First-principles data

According to r²SCAN, Zr<sub>5</sub>TaC<sub>4</sub> in P3m1 (pressurized to 4.5 GPa) has a relative volume change of -2.937 %.
As measured, unstrained CrTe (NiAs-type hexagonal, P63/mmc) has a = 3.997, c = 6.222 Å. At the r²SCAN level, NiAs-type CrTe in P63/mmc (+2% uniaxial strain along [11-20]) shows an a-axis lattice constant of 4.114 Å, a c of 6.414 Å, a ρ of 6.249 g cm⁻³, an average nearest-neighbor distance ⟨d<sub>NN</sub>⟩ of 2.855 Å, a minimum distance from Te to its nearest neighbors of 2.855 Å and a longest Te bond length in the first coordination shell of 2.894 Å.
Experiment gives unstrained ZnS (2H, P63mc) a band gap of 3.91 eV (2 K, gap at Gamma). According to GW (G₀W₀@PBE), wurtzite ZnS in P63mc (-3% uniaxial strain along [11-20]) has a calculated minimum direct band gap of 3.328 eV.
According to r²SCAN, Mn3FePd3Ni in Imm2 (-3% uniaxial strain along [100]) (remark: not the ground state) has a density of states within about 0.2 eV of the Fermi energy of 0.490 states/eV per atom, a spin polarization near the Fermi level of -41.52 % and a largest local magnetic moment (spin contribution) of 3.894 μB.
At the PBE level, LaTi<sub>2</sub>NbO<sub>7</sub> in Cmcm (constrained to the LaY<sub>2</sub>NbO<sub>7</sub> lattice) shows an average nearest-neighbor distance ⟨d<sub>NN</sub>⟩ of 1.996 Å and an average Ti-site bond length (7 nearest neighbors) of 2.390 Å.
At the MACE-MPA-0 (machine-learned potential) level, Ni<sub>4</sub>Ti<sub>3</sub>Al in Im-3m shows a modulus of rigidity (Hill average) of 23.67 GPa, a VRH Young's modulus of 67.25 GPa, a stiffness matrix element C11 of 147.1 GPa, a stiffness matrix element C12 of 139.1 GPa, a stiffness matrix element C44 of 61.03 GPa and a Poisson's ratio from the Hill-averaged bulk and shear moduli of 0.421.
According to PBE, MnFePtCo in Pmmm (+0.5% biaxial strain in the (100) plane) has a volume per atom of 12.7 Å^3/atom.
According to PBEsol, ScInSi2O7 in C2 (at 12 GPa) has a volume per atom of 11.0 Å^3/atom.
According to r²SCAN, HfSnO<sub>4</sub> in P-4m2 (remark: doubtful: it includes the strain energy of another functional's geometry) has an enthalpy of formation of -2.83 eV atom⁻¹.
According to PBEsol, NiCu3Al3 in Cm (-0.75% uniaxial strain along [010]) has an a-axis lattice constant of 8.736 Å, a b lattice parameter of 3.075 Å, a c of 6.463 Å, a ρ of 6.330 g cm⁻³, an average nearest-neighbor distance ⟨d<sub>NN</sub>⟩ of 2.479 Å and a minimum distance from Ni to its nearest neighbors of 2.461 Å.
According to PBEsol, Pb2HfTiO6 in P4mm (+1.6% biaxial strain in the (001) plane, other dimensions held) has a hole conductivity effective mass (directional harmonic mean) of 0.588 m_e.
According to vdW-DF-C09, S in Pm-3m (+0.5% uniaxial strain parallel to [111]) (remark: doubtful: the k-mesh, or the interpolation on it, may be too coarse) has an E<sub>strained</sub> − E<sub>unstrained</sub> of -0.103 meV atom⁻¹ and a uniaxial stress σ (positive in tension) of -0.114 GPa.
According to PBE, zincblende AlP in F-43m has an electron effective mass of 0.33 m_e.
Experimentally, Ni (fcc, Fm-3m) has a bulk modulus of 180 GPa. At the EAM (force field) level, hexagonal close-packed Ni shows a K<sub>0</sub> of 158 GPa.
In the lab, unstrained NaSbF6 (Fm-3m) shows a volume of 17.13 Å³/atom (diffraction). At the PET-OMAD-S+D3(BJ) (machine-learned potential) level, NaSbF<sub>6</sub> in Fm-3m (+0.8% uniaxial strain parallel to [110]) shows a volume per atom of 18.3 Å^3/atom.
At the PBEsol level, tetragonal SrWO<sub>4</sub> (pressurized to 10 GPa) (remark: doubtful) shows an electron effective mass of 3.75 m_e.
At the r²SCAN level, Sr<sub>2</sub>GeSi<sub>2</sub>O<sub>8</sub> in P4bm (remark: doubtful) shows a hole conductivity effective mass (directional harmonic mean) of 6.687 m_e.
According to PBE, ordered CuMnAs<sub>0.5</sub>Sb<sub>0.5</sub> in P4mm (+2.4% uniaxial strain parallel to [001]) (remark: not the ground state) has a density of states within about 0.2 eV of the Fermi energy of 0.604 states/eV per atom, a spin polarization near the Fermi level of -33.67 % and a largest local magnetic moment (spin contribution) of 3.429 μB.
According to HSE06@PBE, a sheet of InCl has a calculated electronic band gap of 3.51 eV.
At the PBE level, ordered BaHg<sub>0.5</sub>Zn<sub>0.5</sub>O<sub>2</sub> in P4/mmm (under biaxial strain of +2% in the (001) plane) (remark: without LO-TO splitting) shows an ω<sub>max</sub>(Γ) of 588 cm^-1.
According to EAM (force field), Co<sub>7</sub>PtPd<sub>6</sub> in P4/mmm has a lowest zone-centre optic mode frequency (negative when imaginary) of 35.92 cm^-1.
According to PBEsol, InLiO in C2/m has a volume per atom of 16.3 Å^3/atom.
At the MACE-MPA-0 (machine-learned potential) level, cubic AlN in F-43m (+2.4% [111] uniaxial strain, lateral dimensions fixed) shows an E<sub>strained</sub> − E<sub>unstrained</sub> of 7.915 meV atom⁻¹ and a uniaxial stress σ (positive in tension) of 9.792 GPa.
At the PBEsol level, NiRhCo<sub>2</sub> in P3m1 (remark: doubtful) shows a density of states within about 0.2 eV of the Fermi energy of 1.151 states/eV per atom.